Simulation summary

When Ni3CuIn2 [P-6m2] (at 12 GPa) is calculated with WC, the theoretical band gap is 0.00 eV.

When Sr2GeTiO6 [P-3m1] is calculated with PBEsol, the lowest optical phonon at the zone centre (negative if imaginary) is -90.36 cm⁻¹.

When o-HfO₂ [Pca2₁, No. 29] (+2.4% (001) biaxial strain) is calculated with r2SCAN, the theoretical band gap is 4.94 eV. Measurements on unstrained HfO2 (phase not stated) find a band gap of 5.93 eV.

When LaAgO₂ [P6̄m2, No. 187] is calculated with PBEsol, the volume is 17.7 Å³/atom.

When Si₂GeSn [R3m, No. 160] (+3% (101̄0) biaxial strain) is calculated with PBE, the volume is 25.9 Å³/atom.

We ran r2SCAN on NaSbO3 [P4/mbm] and found that its theoretical smallest direct gap is 2.045 eV. Experiment gives NaSbO3 (ilmenite, R-3) a band gap of 3.6 eV.

We ran PET-MAD-S 1.6 (machine-learned potential) on Ti₄ZrN₅ [Immm, No. 71] and found that its shear modulus (Hill average) is 147.8 GPa, its Young's modulus (Hill average) is 368.9 GPa, its Poisson's ratio (Hill average) is 0.248, its longitudinal speed of sound in a polycrystal is 8.732 km/s, its transverse speed of sound in a polycrystal is 5.052 km/s and its elastic Debye temperature is 771.9 K.

When CdZnSeTe [R3m, No. 160] (-0.8% (0001) biaxial strain) is calculated with Stillinger-Weber (force field), the lowest optical phonon at the zone centre (negative if imaginary) is 69.07 cm⁻¹.

We ran GW (G0W0@PBE) on B1 LiCl (+1.6% strain applied along the [001] axis) and found that its theoretical band gap is 8.99 eV. As measured, unstrained LiCl (NaCl structure, Fm-3m) has a band gap of 9.4 eV.

When InAlN2 [P3m1] (at 10 GPa) is calculated with PBE+D3(BJ), the volume is 12.3 Å³/atom.

We ran MS2 on ScTaO₄ [P4̄m2, No. 115] and found that its hole mass (harmonic mean over directions) is 1.221 m_e.

We ran TPSS on MgS [P63mc] and found that its volume is 23.0 Å³/atom. In experiments on MgS (Fm-3m), the volume is 17.61 Å³/atom (diffraction).